r²SCAN+rVV10 gives ordered Mo0.5W0.5S1.5Se0.5 (Pm) an average volume per atom of 19 Å³ per atom.
Experimentally, Ca3PCl3 (Pm-3m) has a volume of 26.22 Å³/atom (diffraction). DFT-r2SCAN gives Ca3PCl3 (Pm-3m) an average volume per atom of 26 Å³ per atom.
DFT-PBE predicts that CaCu2O2 (I41/amd) has an average volume per atom of 14 Å³ per atom.
DFT-PBEsol predicts that MnSn (P213) has an average volume per atom of 16 Å³ per atom.
DFT-PBEsol predicts that Pt2Pb7Sn (Cm) ((001) in-plane biaxial strain of -0.5%) has an average volume per atom of 26 Å³ per atom.
DFT-PBEsol gives Ti3CrCN3 (Cm) an average volume per atom of 9 Å³ per atom.
DFT-PBE gives Ni4AgCuSn2 (R-3m) ((10-10) in-plane biaxial strain of -0.75%) an average volume per atom of 14 Å³ per atom.
SCAN gives ordered In0.2Ga0.8P (R3m) (0.5 GPa) an average volume per atom of 21 Å³ per atom.
When AlN (P63mc) is measured, the volume is 10.43 Å³/atom (diffraction). revTPSS predicts that AlN (Fm-3m) has an average volume per atom of 8 Å³ per atom.
Experiment gives unstrained ZnS (10-layer polytype, P63mc) a volume of 19.76 Å³/atom (diffraction). DFT-PBE predicts that 10H-ZnS (P63mc) ((0001) in-plane biaxial strain of +1.6%) has an average volume per atom of 21 Å³ per atom.
Experiment gives Ta2O5 (Pmmm) a volume of 12.73 Å³/atom (diffraction). PET-OMAD-S+D3(BJ) (machine-learned potential) predicts that Ta2O5 (I4/mmm) has an average volume per atom of 19 Å³ per atom.
DFT-r2SCAN predicts that In2NP (P3m1) ((10-10) in-plane biaxial strain of +0.8%) has an average volume per atom of 21 Å³ per atom.
PW91 predicts that SiGe (Pmma) has an average volume per atom of 22 Å³ per atom.
EAM (force field) predicts that W6Mo (Fmmm) ((010) in-plane biaxial strain of -2%) has an average volume per atom of 15 Å³ per atom.
PET-OMAD-S (machine-learned potential) gives Cs2Ge2Cl3Br3 (Cm) an average volume per atom of 32 Å³ per atom.
DFT-PBE gives CsCeO2 (P4/mmm) (uniaxial strain ε = +2% along [001]) an average volume per atom of 24 Å³ per atom.
PBE+D3(BJ) predicts that ordered Hf0.5Ti0.5S2 (P-3m1) ((0001) in-plane biaxial strain of -2%) has an average volume per atom of 19 Å³ per atom.
DFT-r2SCAN predicts that ordered Al0.5Ga0.5N (P4/mmm) has an average volume per atom of 9 Å³ per atom.
MACE-MPA-0 (machine-learned potential) predicts that Au2CuSn3 (C2/m) (uniaxial strain ε = -2% along [010]) has an average volume per atom of 22 Å³ per atom.
MACE-MPA-0 (machine-learned potential) predicts that ordered PbSe0.875Te0.125 (C2/m) ((100) in-plane biaxial strain of +1%) has an average volume per atom of 31 Å³ per atom.
MACE-MPA-0 (machine-learned potential) predicts that LiNiO2 (C2/m) (+1.5% biaxial strain in the (100) plane) has an average volume per atom of 9 Å³ per atom.
DFT-PBE gives β-Ge3N4 (P63/m) (relaxed from P63/m) an average volume per atom of 13 Å³ per atom.
DFT-PBEsol predicts that ordered Sn0.25Ge0.75 (P3m1) (uniaxial strain ε = +1.2% along [0001]) has an average volume per atom of 26 Å³ per atom.
As measured, Ti3Al (P63/mmc) has a volume of 16.72 Å³/atom (300 K, diffraction). MACE-MPA-0 (machine-learned potential) gives Ti3Al (P63/mmc) an average volume per atom of 17 Å³ per atom.